At the PET-OMAD-S (machine-learned potential) level, GeSi₃ in P4̄m2, #115 (+2.4% (100) biaxial strain) shows an atomic volume of 21 Å^3/atom.

According to DFT-r2SCAN, Sn₄Se₅S₃ in Cm, #8 (+1% (010) biaxial strain) has an atomic volume of 26 Å^3/atom.

At the DFT (LDA) level, α-GaPO4 in P3121 (at 16 GPa) shows an atomic volume of 10 Å^3/atom. When GaPO4 (P3121) at ambient pressure is measured, the volume is 12.74 Å³/atom (293 K, diffraction).

At the DFT (LDA) level, calcium strontium titanium oxide (CaSrTi₂O₆) in Amm2, #38 (-3% (001) biaxial strain) shows an atomic volume of 11 Å^3/atom.

According to DFT-PBE, AgGaSe2 in P3m1 has an atomic volume of 27 Å^3/atom. As measured, AgGaSe2 (I-42d) has a volume of 24.26 Å³/atom (diffraction).

At the PBE+D3(BJ) level, V₂Sn₂S₇Se in P3m1, #156 (+2% uniaxial strain parallel to [112̄0]) shows an atomic volume of 20 Å^3/atom.

At the optB88-vdW level, HfTe₂ (hafnium(IV) telluride) in P3̄m1, #164 (-1.5% uniaxial strain parallel to [11̄00]) shows an atomic volume of 31 Å^3/atom.

At the DFT-PBEsol level, rock-salt InN in Fm-3m (remark: doubtful) shows an atomic volume of 13 Å^3/atom. When InN (P63mc) is measured, the volume is 15.39 Å³/atom (diffraction).

According to DFT-PBE, RuCoIrSi6 in P3m1 has an atomic volume of 14 Å^3/atom.

At the DFT-PBE level, the Ir-Cu-Al compound IrCuAl in Imma, #74 (under an applied pressure of 12 GPa) shows an atomic volume of 14 Å^3/atom.

At the DFT-PBEsol level, In₃AlP₂Sb₂ in R3m, #160 shows an atomic volume of 28 Å^3/atom.

According to DFT-r2SCAN, MnO2 in P42nm (-1.5% biaxial strain in the (001) plane) has an atomic volume of 9 Å^3/atom. In experiments on unstrained MnO2 (P42/mnm), the volume is 9.30 Å³/atom (diffraction).

At the DFT-PBEsol level, MgSiO3 in R3c (-3% uniaxial strain along [0001]) shows an atomic volume of 8 Å^3/atom. Measurements on unstrained MgSiO3 (Pbca) find a volume of 10.42 Å³/atom (diffraction).

According to DFT-r2SCAN, indium copper oxide (InCu₃O₂) in Pmma, #51 (under an applied pressure of 4 GPa) has an atomic volume of 14 Å^3/atom.

According to DFT-PBE, titanium(IV) oxide(B) in C2/m, #12 (+2.4% uniaxial strain parallel to [001]) has an atomic volume of 12 Å^3/atom. Measurements on unstrained TiO2 (P42/mnm) find a volume of 10.41 Å³/atom (diffraction).

According to EAM (force field), the Ti-Ag compound Ti₂Ag in I4/mmm, #139 has an atomic volume of 18 Å^3/atom.